| crystal | space group | system | method | remark | result | experimental value |
|---|---|---|---|---|---|---|
| orthorhombic calcium zirconium oxide (Ca₂ZrO₄) | Pbam, #55 | bands: hse06, direction: fastest, kelvin: 300, field: 300, length: 50, mass: 1.0 | ensemble Monte Carlo (on r2SCAN's valleys corrected by HSE06, with an input set by hand) | with an input chosen by hand | longitudinal electron mobility (∥ E, Monte Carlo) 15 cm² V⁻¹ s⁻¹ | - |
| monoclinic copper indium gallium selenide (Cu₃In₂GaSe₆) | C2, #5 | - | r2SCAN meta-GGA | - | κ_lat along the a axis at room temperature from the phonon Boltzmann equation in r2SCAN 5.47 W/(m·K); b-axis lattice thermal conductivity at room temperature from the Boltzmann transport equation with r2SCAN 5.83 W/(m·K); κph ∥ c (300 K, BTE, r2SCAN) 5.75 W/(m·K); Λ at κ_cum/κL = 0.5 (r2SCAN phonon BTE, 300 K) 232.6 nm; directionally averaged lattice thermal conductivity κl at room temperature for a monoisotopic composition (Peierls–Boltzmann equation, r2SCAN) 5.71 W/(m·K); four-phonon contribution to the total scattering rate of heat-carrying phonons at room temperature (BTE, r2SCAN) 14.7 % | - |
| monoclinic Y₅BS₄ | C2/m, #12 | - | r2SCAN meta-GGA | - | net magnetic moment μ 0.00 μ_B/atom | - |
| orthorhombic titanium tin oxide (Ti₃SnO₈) | Cmmm, #65 | - | r2SCANh | - | calculated minimum direct energy gap 3.11 eV; calculated band gap in the presence of spin-orbit coupling 3.11 eV; calculated density 5.04 g cm⁻³; energy relative to the most stable decomposition products 36 meV atom⁻¹ | - |
| monoclinic Cu₂ZrSe₂S | C2/m, #12 | - | HSE06 hybrid DFT | - | calculated Eg 1.19 eV | - |
| tetragonal La₂Zr₂O₅S₂ | I4/mmm, #139 | - | r2SCAN with independent particles and HSE06's gap, at 589 nm | - | Δn at 589 nm (for hν < direct Eg) 0.015; refractive index n at 589 nm (below the direct band gap) 2.27 | - |
| tetragonal intermetallic UPt₆Cu | P4/mmm, #123 | - | r2SCAN meta-GGA | - | volume per atom 16.1 Å³ per atom | - |
| tetragonal Cu₂BeGeTe₄ | I4̄, #82 | - | Boltzmann equation in r2SCAN | - | Wigner coherence term as a fraction of the total lattice thermal conductivity at room temperature (r2SCAN, Boltzmann transport) 0.49 %; r2SCAN Boltzmann-transport lattice thermal conductivity anisotropy (highest/lowest direction) at room temperature 1.10; lowest principal lattice thermal conductivity at room temperature from the phonon Boltzmann equation with r2SCAN force constants 10.90 W/(m·K); mean relative phonon linewidth at room temperature (r2SCAN) 1.0 %; lattice thermal conductivity (κxx + κyy + κzz)/3 at room temperature (r2SCAN, BTE) 11.62 W/(m·K) | - |
| Sc4PtCd | F-43m | - | r2SCAN meta-GGA | - | calculated density 6.15 g cm⁻³; energy relative to the most stable decomposition products 7 meV atom⁻¹; energy of cohesion 4.45 eV/atom; electronic density of states at the Fermi level N(EF) 0.71 per eV per atom | - |
| BeCdSn2P4 | I-4 | - | r2SCAN meta-GGA | - | shear modulus G 41 GPa; Young's modulus (Y) 104 GPa | - |
| triclinic barium arsenide (BaAs₈) | P1̄, #2 | (211) facet | r2SCAN meta-GGA | perhaps lowered by a distortion | surface energy per unit area 0.44 J/m² | - |
| monoclinic tin(II) tetrachloroaluminate (Al₂SnCl₈) | C2/c, #15 | (201̄) facet | r2SCAN+rVV10 | - | surface energy per unit area 0.17 J/m² | - |
| orthorhombic intermetallic Y₂Rh₃Ga₅(211) | Ibam, #72 | - | r2SCAN meta-GGA | - | electron work function 3.99 eV | - |
| cinnabar (HgS) | P3121 | - | r2SCAN+rVV10, without spin-orbit coupling, over all directions | - | electron band mass 0.53 m_0 | HgS (zinc blende, F-43m): electron mass 0.05 m_e |
| Mg3MnTe4 | P-3m1 | temperature: 300, grain: 50 | r2SCAN meta-GGA | - | four-phonon contribution to the total scattering rate of heat-carrying phonons at room temperature (BTE, r2SCAN) 10.5 %; Λ at κ_cum/κL = 0.5 (r2SCAN phonon BTE, 300 K) 8.7 nm; bulk-normalised phonon thermal conductivity κph/κph,bulk at grain size d = 50 nm and T = 300 K (r2SCAN) 75.8 % | - |
| SiPN3 | P21 | - | HSE06 hybrid DFT | - | largest principal value of the lattice thermal conductivity tensor at room temperature (HSE06, phonon BTE) 119.11 W/(m·K) | - |
| Hf2Co | I4/mcm | - | r2SCAN meta-GGA | - | ΔHf -0.21 eV/atom | - |
| hexagonal intermetallic GdCdGa | P6̄2m, #189 | - | Meep, on r2SCAN | - | 193 nm extinction ratio as a wire-grid polarizer 13.2 dB; wire-grid transmittance T at λ = 193 nm 28 % | - |
| tetragonal terbium iron silicide (TbFeSi) | P4/nmm, #129 | - | r2SCAN meta-GGA | 4f moments left out | maximum local moment m_max 2.36 μ_B; saturation magnetisation μ_0M_s 0.00 T; magnitude of the spin polarization at the Fermi level 0.00 %; energy of the lowest non-ferromagnetic order relative to the ferromagnetic state -35 meV per magnetic atom | saturation moment per atom 1.37 μB (PbFCl type) |
| tetragonal barium strontium titanium oxide (BaSr₃Ti₄O₁₂) | P4/mmm, #123 | - | r2SCANh | - | calculated band gap in the presence of spin-orbit coupling 3.05 eV; calculated density 5.41 g cm⁻³; energy relative to the most stable decomposition products 4 meV atom⁻¹ | Ba0.25Sr0.75TiO3 (alloy, Pm-3m): band gap 3.4 eV (film, UV-vis spectrophotometry) |
| tetragonal intermetallic LaTlSn₂ | P4/mmm, #123 | - | r2SCAN+rVV10 | - | calculated density 8.74 g cm⁻³; energy relative to the most stable decomposition products -6 meV atom⁻¹; energy of cohesion 3.97 eV/atom; electronic density of states at the Fermi level N(EF) 0.37 per eV per atom | - |
| monoclinic hafnium vanadium carbide (Hf₂V₂C₃) | C2/m, #12 | (201) facet | r2SCAN meta-GGA | - | electron work function 3.77 eV | - |
| orthorhombic europium ruthenium boride (EuRuB₄) | Pbam, #55 | (110) facet | r2SCAN meta-GGA | - | surface energy per unit area 2.41 J/m² | - |
| trigonal scandium selenide (Sc₆Se₅) | P3̄m1, #164 | - | r2SCAN meta-GGA | - | calculated density 4.76 g cm⁻³; energy of cohesion 5.00 eV/atom; electronic density of states at the Fermi level N(EF) 0.529 per eV per atom | - |
| cubic zirconium niobium carbide (Zr₃NbC₄) | Pm3̄m, #221 | - | r2SCAN meta-GGA | - | shear modulus G 190 GPa; Young's modulus (Y) 454 GPa | - |
| Hf4IrTl | P4/mmm | - | vdW-DF-cx | - | volume per atom 20.1 Å³ per atom | - |
| ScNi3B2 | Imma | - | r2SCAN meta-GGA | - | ΔHf -0.56 eV/atom | - |
| rhombohedral yttrium(III) sulfide (Y₂S₃) | R3̄c, #167 | - | r2SCAN meta-GGA | - | bulk modulus 76 GPa | - |
| orthorhombic intermetallic Li₃Sr₃Cd | Imm2, #44 | - | r2SCAN meta-GGA | - | ΔHf -0.08 eV/atom | - |
| hexagonal yttrium nickel silicide (YNi₃Si₂) | P6/mmm, #191 | - | r2SCAN meta-GGA | - | shear modulus G 84 GPa; Young's modulus (Y) 216 GPa | - |
| CoPt3 | Pm-3m | - | r2SCAN meta-GGA | - | bulk modulus 243 GPa | - |
| Y2FeCo2 | Cmce | (010) surface | r2SCAN meta-GGA | - | electron work function 2.90 eV | - |